Calculated properties

1. A15 Ti₃Sb: DFT (PBE) volume 17.8 Å³ per atom [experiment: volume = 17.76 Å³/atom (diffraction)]
2. NbP in I41md, -0.8% biaxial strain in the (100) plane: PET-OMat-S (machine-learned potential) volume 16.0 Å³ per atom